B1WC gives monoclinic Ag$_2$AuGaF$_6$ (#12) a calculated minimum direct band gap of 2.732 eV.

LDA predicts that orthorhombic GaAl$_3$PAs$_3$ (#38) (+1.5% (001) biaxial strain) has a calculated minimum direct band gap of 0.967 eV.

r2SCAN+rVV10+SOC predicts that trigonal ZrSnPtS$_6$ (#156) has a calculated minimum direct band gap of 1.460 eV.

HSEsol gives tetragonal Na$_2$GeN$_2$ (#139) (+1.5% (100) biaxial strain) a calculated minimum direct band gap of 1.518 eV, an E$_{strain}$ of 2.753 meV per atom and a direction-averaged in-plane stress σ$_{ip}$ (positive for tension) of 1.796 GPa.

r2SCANh+SOC predicts that orthorhombic Mg$_5$OSe$_4$ (#71) has a calculated minimum direct band gap of 2.613 eV.

rVV10 predicts that MgC2 (P42/mnm) has a calculated minimum direct band gap of 2.968 eV.

WC gives trigonal AlSiP (#156) (-1.5% [0001] uniaxial strain) a calculated minimum direct band gap of 1.748 eV.

Measurements on CdO (Fm-3m) find a smallest direct gap of 2.3 eV (rocksalt, optical band gap). HSE predicts that CdO (Fm-3m) has a calculated minimum direct band gap of 2.264 eV.

HSE predicts that trigonal RbLaSnBr$_6$ (#149) (+2% (11$\bar{2}$0) biaxial strain, out-of-plane dimension fixed) has a calculated minimum direct band gap of 4.343 eV.

MN12-SX gives rhombohedral SrPbF$_6$ (#148) (using the BaPbF$_6$ cell parameters) a calculated minimum direct band gap of 5.558 eV.

GGA-PBEsol gives Cs2AgAlCl6 (Fm-3m, No. 225) (in the Cs2KAlCl6 lattice) a calculated minimum direct band gap of 2.139 eV.

r²SCAN predicts that orthorhombic K$_2$SrCdBiSb (#24) has a calculated minimum direct band gap of 0.718 eV.

PBEsol+D3 predicts that monoclinic C$_3$BrN (#11) has a calculated minimum direct band gap of 2.730 eV.

SCAN0 gives orthorhombic In$_3$AlP$_2$Sb$_2$ (#25) (using the In$_3$AlAs$_2$Sb$_2$ cell parameters) a calculated minimum direct band gap of 1.286 eV.

SCAN predicts that MgCu2GeTe3Se (Cm) has a calculated minimum direct band gap of 0.278 eV.

HSE gives rhombohedral Ga$_5$P$_4$Sb (#160) (at a pressure of 1.5 GPa) a calculated minimum direct band gap of 0.672 eV.

HSE predicts that RbKAuSb (P21/m) (on the lattice of RbKAuAs) has a calculated minimum direct band gap of 1.522 eV.

MS0 gives tetragonal Ga$_4$NP$_2$As (#121) (+5.4% [110]/[001] shear strain) a calculated minimum direct band gap of 0.893 eV.

As measured, AgSbO3 (Fd-3m) has an optical gap of 2.3 eV (at room temperature, by spectroscopic ellipsometry, on a polished pressed pellet). GGA-PBEsol gives AgSbO3 (C2/m) (remark: doubtful: the gap is so narrow that the bands may be crossed or inverted) a calculated minimum direct band gap of 0.056 eV.

optB86b-vdW predicts that rhombohedral In$_2$Al$_5$P$_3$As$_4$ (#160) (under uniaxial strain of -4.5% in the [0001] direction, other dimensions fixed) has a calculated minimum direct band gap of 1.484 eV.

LDA (VWN) gives KAlO2 (P63/mmc) a calculated minimum direct band gap of 4.461 eV.

M08-HX predicts that 2H-SiGe has a calculated minimum direct band gap of 3.426 eV.

B3PW91 gives rhombohedral Mg$_2$SeTe (#166) (at a pressure of 2 GPa) a calculated minimum direct band gap of 2.603 eV.

HSE gives In2GaAlN4 (P3m1) (on the lattice of Sc2GaAlN4) a calculated minimum direct band gap of 1.798 eV.